DFT results

[DFT (LDA)] Ti4Se3Te5 (Pm, no. 6), lattice fixed to that of Mo4Se3Te5: DOS near EF (about ±0.4 eV) = 0.523 states/eV per atom
[rSCAN] platinum (Pt) (Fm-3m, no. 225) (remark: doubtful): DOS near EF (about ±0.4 eV) = 1.509 states/eV per atom
[DFT (PBE)] SnMn3N (R-3m, no. 166), (0001) in-plane biaxial strain of +1.6%: DOS near EF (about ±0.4 eV) = 0.666 states/eV per atom, maximum local spin moment = 2.416 μB, E_strained − E_unstrained = 4.771 meV atom⁻¹, mean in-plane stress σ∥ (positive = tensile) = 3.793 GPa; vs observed: unstrained SnMn3N (Pm-3m): ordered moment = 2.5 μB (powder, for Mn, 250 K, neutron diffraction)
[DFT (LDA)] NiCo3Si8 (R-3m, no. 166): DOS near EF (about ±0.4 eV) = 0.280 states/eV per atom
[rVV10] MoNbTe4 (Pmma, no. 51), under an applied pressure of 2 GPa (remark: doubtful): DOS near EF (about ±0.4 eV) = 0.529 states/eV per atom
[PBE+D3(BJ)] Cu2Sn3CdO6 (P4mm, no. 99), (001) in-plane biaxial strain of -2.25%: DOS near EF (about ±0.4 eV) = 0.227 states/eV per atom, spin polarization ratio near the Fermi energy = -1.69 %, maximum local spin moment = 0.103 μB, E_strained − E_unstrained = 10.14 meV atom⁻¹, mean in-plane stress σ∥ (positive = tensile) = -4.959 GPa
[rev-vdW-DF2] Pb6C5Ge (P3m1, no. 156): DOS near EF (about ±0.4 eV) = 0.224 states/eV per atom
[DFT (PBEsol)] Mo3Nb2TiN6 (P3m1, no. 156), +4.5% [11-20]/[1-100] shear strain: DOS near EF (about ±0.4 eV) = 0.410 states/eV per atom, E_strained − E_unstrained = 9.974 meV atom⁻¹, shearing stress (τ) = 7.444 GPa
[DFT (PBE)] cadmium germanium arsenide (CdGeAs2) (Amm2, no. 38), (001) in-plane biaxial strain of +2%: DOS near EF (about ±0.4 eV) = 0.305 states/eV per atom, E_strained − E_unstrained = 3.643 meV atom⁻¹, mean in-plane stress σ∥ (positive = tensile) = 1.057 GPa
[DFT (PBEsol)] alpha-diniobium carbide (Pnma, no. 62): DOS near EF (about ±0.4 eV) = 0.448 states/eV per atom
[LAK] Ga3N2P (P3m1, no. 156): DOS near EF (about ±0.4 eV) = 0.034 states/eV per atom
[DFT (r2SCAN)] Mg2Cu (Fddd), +1% uniaxial strain along [010]: DOS near EF (about ±0.4 eV) = 0.316 states/eV per atom, E_strained − E_unstrained = 0.418 meV atom⁻¹, uniaxial stress σ (positive in tension) = 1.005 GPa
[optB88-vdW] MoW3Se2Te6 (Pm, no. 6), ε_biax = +1% in the (001) plane, all other strains zero: DOS near EF (about ±0.4 eV) = 0.295 states/eV per atom
[DFT (PBEsol)] HfZrTiN3 (C2/m), +1% biaxial strain in the (001) plane, other dimensions held: DOS near EF (about ±0.4 eV) = 0.318 states/eV per atom, E_strained − E_unstrained = 4.110 meV atom⁻¹, mean in-plane stress σ∥ (positive = tensile) = 6.144 GPa
[DFT (LDA)] SnZr2WSe8 (Pm, no. 6), under an applied pressure of 4 GPa: DOS near EF (about ±0.4 eV) = 0.344 states/eV per atom
[DFT (PBE)] Sr3Ru2O7 (I4/mmm): DOS near EF (about ±0.4 eV) = 0.387 states/eV per atom, spin polarization ratio near the Fermi energy = -28.69 %, maximum local spin moment = 1.072 μB